mTASK gives a neutral Be vacancy in BeCdSe2 (I-42d) (32-atom cell) a largest on-site spin moment of 0.239 Bohr magnetons.
PBEsol predicts that hexagonal Gd2O3 (P-3m1) has a largest on-site spin moment of 6.778 Bohr magnetons.
PBEsol gives PbCo2F6 (P-31m) a largest on-site spin moment of 2.559 Bohr magnetons.
HSEsol gives Mn2NiPtS4O16 (C2/m) a largest on-site spin moment of 4.542 Bohr magnetons.
rev-vdW-DF2+U predicts that LiLa2FeO6 (R-3) (remark: not the ground state) has a largest on-site spin moment of 2.973 Bohr magnetons.
PBEsol predicts that a (001)-oriented KFeCl4 surface (P21/c) (t_film = 4.9 Å) has a largest on-site spin moment of 3.685 Bohr magnetons.
r2SCAN gives orthorhombic perovskite ScCrO3 (remark: not the ground state) a largest on-site spin moment of 2.521 Bohr magnetons. As measured, it has an ordered moment of 2.7 μB (for Cr, at 1.5 K, by neutron diffraction, on a powder).
PBEsol gives a thin film exposing the (101) face of CaCoSb2 (with a thickness of about 8 Å, orientation given in the ordered crystal's own axes) (remark: doubtful) a largest on-site spin moment of 0.000 Bohr magnetons.
HSE06 gives Sr6Ru3O14 (P3) (remark: not the ground state) a largest on-site spin moment of 2.115 Bohr magnetons.
r2SCAN predicts that a Va_Fe^{×} center in ordered FeGa0.5Al0.5 (Fm-3m) (32 atoms/cell) (remark: doubtful: the cell, or its vacuum, may be too small for this result) has a largest on-site spin moment of 2.908 Bohr magnetons.
MS-PBEl predicts that a (100)-oriented Zr2VN2 surface (C2/m) (t_film = 9.0 Å) (remark: doubtful: differences from other cells or methods may come from unequal k-meshes, smearings or other settings) has a largest on-site spin moment of 2.122 Bohr magnetons.
TASK predicts that Mg3Pr (Fm-3m) has a largest on-site spin moment of 2.144 Bohr magnetons.
mBEEF gives a neutral N vacancy in RbC2N2I3 (Pmmn) (32-atom cell) (remark: doubtful: differences from other cells or methods may come from unequal k-meshes, smearings or other settings) a largest on-site spin moment of 0.469 Bohr magnetons.
PBEsol+D3(BJ) gives Ba8Te4PS15 (Cm) a largest on-site spin moment of 0.499 Bohr magnetons.
HSE06 predicts that a (001)-oriented monoclinic wolframite-type CuWO4 surface (t_film = 7.5 Å) (remark: not the ground state) has a largest on-site spin moment of 0.786 Bohr magnetons.
SCAN+rVV10 predicts that Cs2MoF6 (P-3m1) has a largest on-site spin moment of 1.685 Bohr magnetons.
r²SCAN+D3(BJ) gives a Ru_Sn center in α-PbO2-type SnO2 (Pbcn) (on 1 of 8 sublattice sites) (remark: doubtful: differences from other cells or methods may come from unequal k-meshes, smearings or other settings) a largest on-site spin moment of 1.306 Bohr magnetons.
HSE06 gives Ruddlesden-Popper Sr3Fe2O7 a largest on-site spin moment of 3.617 Bohr magnetons. Measurements on it find an ordered moment of 3.58 μB (for Fe, give or take 0.11, the in-plane moment of an elliptical helix, smaller along c, at 10 K, by neutron diffraction, on a single crystal).
LDA+U predicts that NiBi2F8 (C2/m) (remark: not the ground state) has a largest on-site spin moment of 1.810 Bohr magnetons.
HSE12s predicts that the (100) surface of Sr2MnO3F (P4/nmm) (9.5 Å film) (remark: not the ground state) has a largest on-site spin moment of 3.534 Bohr magnetons.
HSE12s predicts that Hf4Cr2CN5 (P-3m1) has a largest on-site spin moment of 2.707 Bohr magnetons.
HSE06 predicts that a F_O center (4-fold site) in ScHf2NbO8 (C2) (on 1 of 16 sublattice sites) (remark: doubtful: the result may have an error that comes from the set-up or the analysis) has a largest on-site spin moment of 0.557 Bohr magnetons.
r2SCAN gives a (100)-oriented Li2RuSnO6 surface (Pnn2) (t_film = 9.8 Å) a largest on-site spin moment of 1.735 Bohr magnetons.
optB86b-vdW+U+SOC gives a 2D slab of ordered UO2Br0.25Cl0.75 a largest on-site spin moment of 0.831 Bohr magnetons and a maximum absolute local orbital moment of 1.804 Bohr magnetons.